First-principles data

ordered In0.5Ga0.5N (P3m1, #156), (0001) plane strained biaxially by -0.75% / r²SCAN / lowest Γ-point phonon frequency excluding acoustic modes (imaginary reported as negative) 102.2 cm⁻¹
Cd2CrGe2 (Imm2) / PBE / calculated Eg 0.00 eV
BaAg2O2 (I41/amd, #141) / PBEsol / lowest Γ-point phonon frequency excluding acoustic modes (imaginary reported as negative) 31.58 cm⁻¹
MnNiGaO4 (Imma, #74) / PBE+U / maximum local spin moment 4.280 μ_B
molybdenum sulfide selenide (MoSeS) (P-3m1, #164), (0001) plane strained biaxially by +3.6% / PBE+D3(BJ) / cell length a 3.327 angstrom / lattice parameter c 12.25 angstrom / density 5.852 g/cc / avg. NN distance rNN 2.471 angstrom / shortest Se nearest-neighbour distance 2.546 angstrom / first-shell Se bond distance (max.) 2.546 angstrom
alpha-CsSnI3 (Pm-3m), +1.6% uniaxial strain along [001], other dimensions held / HSE06 / calculated lowest direct band-gap energy E_dir 0.795 eV
CoPtNi2Al4 (I4/mmm, #139) / SevenNet-l3i5 (machine-learned potential) / shear modulus (VRH average) 35.30 GPa / E_VRH 98.67 GPa / c11 172.2 GPa / c12 155.8 GPa / c13 152.0 GPa / c33 179.3 GPa
SnGeGaSb3S8 (Pm, #6) / LDA / calculated Eg 0.00 eV
rock-salt potassium fluoride / MS2 / effective mass of electrons 0.54 m_0
ordered Hf0.25Zr0.5Ti0.25N (Pmm2, #25), under uniaxial strain of -1.5% in the [100] direction / PBE / first-shell Ti bond distance (max.) 2.263 angstrom / average strain perpendicular to the loading direction 0.415 %
AuGaH4 (Cmmm) / rev-vdW-DF2 / electronic density of states near the Fermi level (within about 0.2 eV) 0.009 states/eV per atom
orthorhombic manganese phosphide (Pnma, #62) / PBE / electronic density of states near the Fermi level (within about 0.2 eV) 0.525 states/eV per atom / spin polarization around the Fermi energy -49.26 % / maximum local spin moment 1.491 μ_B [measured: ordered moment 1.3 μB (for Mn)]
orthorhombic Ca2Si (Pnma), +5.4% shear strain between [100] and [010] / HSE06@PBE / calculated Eg 0.67 eV [measured: unstrained Ca2Si (Pnma): band gap 0.9 eV (298 K)]
cubic lead fluoride / HSE06@PBE / calculated Eg 5.64 eV [measured: band gap 5.0 eV (CaF2 type, approximate)]
ordered MoSe0.75Te1.25 (Pm, #6) / r2SCAN+D3(BJ) / cell length a 6.102 angstrom / length of lattice vector b 3.411 angstrom / lattice parameter c 13.70 angstrom / density 7.332 g/cc / avg. NN distance rNN 2.652 angstrom / angle β between the conventional lattice vectors a and c 90.27 °
wurtzite germanium carbide, pressurized to 3 GPa / WC / mean atomic volume 11.9 Å3/atom